Computed values

Compound, Space group, System, Method, Remark, Result, measured
NaLi2BiBr6, R3, -, AM05, -, ΔHf -1.26 eV atom⁻¹, -
AlGaSbBi, I212121, -, MACE-MPA-0 (machine-learned potential), -, bulk modulus K 48 GPa, -
chalcopyrite MgSnAs2, -, -, PET-OMAD-S (machine-learned potential), -, polycrystalline shear modulus in the Voigt-Reuss-Hill approximation 20.43 GPa; isotropic Young's modulus in the Voigt–Reuss–Hill (VRH) scheme 53.79 GPa; elastic stiffness coefficient c11 65.90 GPa; elastic stiffness coefficient c12 40.12 GPa; elastic stiffness coefficient c13 40.43 GPa; elastic stiffness coefficient c33 65.83 GPa, -
LaSn2Sb, P4/mmm, -, MACE-MPA-0 (machine-learned potential), without LO-TO splitting, highest-frequency Γ mode without LO–TO splitting 116 cm-1, -
YbCo2, I4_1/amd, -, r²SCAN, -, mean atomic volume 15.0 Å³ per atom, YbCo2 (Fd-3m): volume 15.04 Å³/atom (diffraction)
NaCuZnSnSe4, I-4, -, HISS, -, calculated band gap Eg 1.86 eV, -
TiRuGe, P63/mmc, -, GGA-PBEsol, doubtful, electronic density of states near the Fermi level (within about 0.2 eV) 0.602 states/eV per atom, -
BeInAlSe4, I-4, -, r²SCAN, -, bulk modulus K 47 GPa, -
YNi6P4, P-6m2, -, r²SCAN, -, mean atomic volume 12.2 Å³ per atom, -
InGa2AlAs4, Pmm2, "biaxial ε∥ = -1.6%, (001) plane", HSE, without LO-TO splitting, highest-frequency Γ mode without LO–TO splitting 385 cm-1, -
Zr2Pt2PbSn, R3m, -, HSE, -, calculated band gap Eg 1.18 eV, -
KSrI3, Cmcm, 8 GPa, r²SCAN, -, D_calc 5.220 g/cm^3; mean distance to the closest neighbouring atom 3.200 Å; min. Sr–1NN distance 3.091 Å; maximum distance from Sr to its first-shell neighbors 3.327 Å; volume change -27.03 %, -